First-principles data

- tetragonal AgAsIn2Te2 in I-4m2: HSE06 computed band gap 0.5 eV
- Be2Si2Sb3P in C2: HSE06 computed band gap 1.1 eV
- orthorhombic B3Ba3ClO9Pb2 in C2221: HSE06 computed band gap 4.4 eV
- tetragonal ordered MgTe0.5S0.5 in I-42d: r2SCAN+rVV10 computed band gap 3.1 eV
- α-quartz-type BeF2: r²SCAN computed band gap 9.4 eV
- hexagonal Al5C3N in P63/mmc: HSE06 computed band gap 2.3 eV [experiment: Al5C3N (alloy, P63/mmc): band gap = 2.2 eV]
- tetragonal Ag2GeHgTe4 in I-4: TASK computed band gap 0.4 eV
- LiCu2TaSe4 in P-42m: HSE06 computed band gap 2.4 eV
- TlCuZrSe3 in Cmcm: HSE06 computed band gap 1.1 eV
- orthorhombic SSiTe in Pbam: HSE06 computed band gap 2.5 eV
- stannite CdCu2SiTe4: DD-r2SCANH with spin-orbit coupling computed band gap 1.0 eV
- cubic ordered Hg0.25Cd0.75Se in P-43m: HSE06 computed band gap 1.1 eV
- orthorhombic CaO6PbTi2 in Amm2: G0W0 with spin-orbit coupling computed band gap 4.3 eV
- AgCu2PS4 in I-4: HSE06 computed band gap 2.2 eV
- cubic Cd2O7Ta2 in Fd-3m: HSE06 computed band gap 3.6 eV [experiment: band gap = 3.35 eV]
- KNbSe2 in P63/mmc: HSE06 computed band gap 1.2 eV
- orthorhombic NbO4Sb in Pbcn: HSE06 computed band gap 2.8 eV [experiment: NbO4Sb (Pna21): band gap = 3.12 eV (powder)]
- Al2SbP in I-42d: HSE06 computed band gap 1.8 eV
- rhombohedral Al2O5Zn2 in R3m: HSE06 computed band gap 4.0 eV
- cubic MgS in F-43m: HSE06 computed band gap 4.5 eV
- Sc2Ge2O7 in P21/m: r²SCAN computed band gap 4.3 eV
- YBO2Se in Cmc21: DD-r2SCANH with spin-orbit coupling computed band gap 4.2 eV [experiment: band gap = 3.45 eV (optical)]
- Cu2MnTe3 in Imm2: r²SCAN computed band gap 0.0 eV
- orthorhombic InN2Y in Pnma: HSE06 computed band gap 1.7 eV
- monoclinic Ge3Mg2O8 in C2/m: r²SCAN computed band gap 2.3 eV
- Cu3Ga in P63/mmc: r²SCAN computed band gap 0.0 eV
- trigonal N2SrZn2 in P-3m1: HSE06 computed band gap 1.7 eV [experiment: band gap = 1.6 eV (powder)]
- monoclinic AuRbS3 in C2/c: r2SCANh computed band gap 2.8 eV
- trigonal HfSSe in P3m1: TASK computed band gap 1.5 eV
- LaNi5Ge2 in Immm: r²SCAN computed band gap 0.0 eV
- hexagonal Hf2NZn in P63/mmc, no spin: r²SCAN computed band gap 0.0 eV
- kyanite (Al2SiO5) in P-1: r2SCAN+rVV10 computed band gap 6.6 eV [experiment: band gap = 9.4 eV (kyanite, 300 K, normal-incidence specular reflectance)]